A neutral v_Te center (next to 3 Mo) in WMo₃S₆Te₂ in Pm (supercell size: 24 atoms) was studied in r²SCAN+rVV10, where its average outward displacement of the defect's nearest neighbors equals -0.071 Å and its largest displacement magnitude among host-lattice atoms equals 0.079 Å.
A (001) film of MgHf4N5 (about 9 Å thick ({100} on the underlying cubic axes), with Cd for the outermost Mg) was studied in DFT-r2SCAN, where its work function Φ equals 3.78 eV.
Na₄In₄AsP₃ in P1 was studied in DFT-PBEsol (remark: doubtful), where its electron band mass equals 0.12 m0.
Within DD-RSH-CAM, post-perovskite magnesium metagermanate is found to have a calculated widest DOS gap near the Fermi level EF of 6.256 eV and a calculated energy separation between the highest filled and lowest empty states of 6.256 eV. As measured, MgGeO3 (Pbca) has an optical gap of 5.68 eV (polycrystal, 295 K, diffuse reflectance).
Within DFT-HSE06, a neutral O interstitial in Sn2GeSi in Cm (24-atom cell) (remark: doubtful: the average over energy may be far from the value at the Fermi level itself, and can even change the other way) is found to have a DOS within ~0.4 eV of EF of 0.013 states/eV per atom.
Within HISS, La₂AuGe in P2₁/m is found to have a DOS within ~0.4 eV of EF of 0.746 states/eV per atom.
The (010) facet of Pd₆ZnIn₅ in C2/m (film 20.5 angstroms in thickness) was studied in BEEF-vdW, where its DOS within ~0.2 eV of EF equals 0.375 states/eV per atom.
Within HISS, the (010) facet of AgH₃NBr in P2₁/m (film 5.9 angstroms in thickness) is found to have an E_vac − E_CBM of 2.02 eV.